When InAlCl4 (space group P212121) is calculated with r²SCAN, the volume is 30.8 Å3/atom. In experiments on InAlCl4 (Pnma), the volume is 29.78 Å³/atom (298 K, diffraction).
When MgHf7S12 (space group C2) (spin-unpolarized) is calculated with r²SCAN, the volume is 20.0 Å3/atom.
When Ba4Zr3TiO12 (space group P4/mmm) is calculated with r²SCAN, the volume is 14.4 Å3/atom.
When K3Rh9In3Sn8 (space group R-3m) (spin-unpolarized) is calculated with r²SCAN+rVV10, the volume is 23.3 Å3/atom.
We ran GGA-PBEsol on Ti4V2Ga2Ge4C3 (space group C2/c) and found that its volume is 13.7 Å3/atom.
When KMg6AlGe3O13(OH)F (space group P-1) is calculated with r²SCAN, the volume is 11.8 Å3/atom.
We ran r²SCAN on ScCo2Zn (space group Fm-3m) and found that its volume is 13.4 Å3/atom.
We ran r²SCAN on RuB2 (space group C2/m) and found that its volume is 9.0 Å3/atom. In the lab, RuB2 (Pmmn) shows a volume of 8.97 Å³/atom (diffraction).
We ran r²SCAN+rVV10 on Rb2Li4VSbS8 (space group P-42m) and found that its volume is 23.8 Å3/atom.
When Li4Sr2CaSi2N6 (space group C2/m) is calculated with HSEsol, the volume is 11.6 Å3/atom.
We ran r²SCAN on ScHf4Ir2Cu3Sn2Ge3 (space group C2) and found that its volume is 18.9 Å3/atom.
When Cu3O4 (space group C2/m) is calculated with r²SCAN+U+rVV10, the volume is 10.2 Å3/atom.
We ran r²SCAN on BaLaTiN3 (space group P21/c) and found that its volume is 17.8 Å3/atom.
When Re4TcC3 (space group Cmcm) is calculated with r²SCAN, the volume is 11.2 Å3/atom.
We ran HSE on MgBeSi2As4 (space group I-4) and found that its volume is 21.1 Å3/atom.
We ran r²SCANh on Ag32Po(SO4)8Te7 (space group R3) and found that its volume is 16.7 Å3/atom.
We ran r²SCAN+rVV10 on Sr2BiScO6 (space group P21/c) and found that its volume is 13.7 Å3/atom.
We ran r²SCAN on TlUVO6 (space group P21/c) and found that its volume is 16.3 Å3/atom.
When RhPd4ZnI (space group P4/mmm) is calculated with r²SCAN, the volume is 17.3 Å3/atom.
When Mg2SnSiP4 (space group Pc) is calculated with r²SCAN+rVV10, the volume is 22.7 Å3/atom.
When LaNiIr (space group Imma) is calculated with r²SCAN, the volume is 17.6 Å3/atom.
We ran r²SCAN on Pb12Ti11TcO35Cl (space group P4mm) and found that its volume is 13.9 Å3/atom.
We ran HSE on Ti7Sn16SeO48 (space group Cmmm) and found that its volume is 11.5 Å3/atom.
We ran GGA-PBEsol on Sc4Ti4WRu6Ir (space group Fm-3m) and found that its volume is 15.2 Å3/atom.
When Cu15GaB16Se16S16 (space group P1) is calculated with r²SCANh, the volume is 15.6 Å3/atom.
When Mg2CdZn2Se5 (space group Imm2) is calculated with r²SCAN+rVV10, the volume is 25.0 Å3/atom.
We ran r²SCAN on Sc3GeN3 (space group P4/mmm) and found that its volume is 12.9 Å3/atom.
We ran r²SCAN on RhPtP4 (space group P21/c) and found that its volume is 15.4 Å3/atom.
When Cs4KBiTaO3 (space group Pca21) (spin-unpolarized) is calculated with r²SCAN+rVV10, the volume is 38.7 Å3/atom.
We ran r²SCAN+rVV10 on BeB12N2 (space group R-3m) and found that its volume is 7.2 Å3/atom.
We ran r²SCAN on CuIn4Nb5O20 (space group P-1) and found that its volume is 11.9 Å3/atom.
We ran r²SCAN+rVV10 on Ba2Mg2RuO2 (space group I4/mmm) and found that its volume is 19.1 Å3/atom.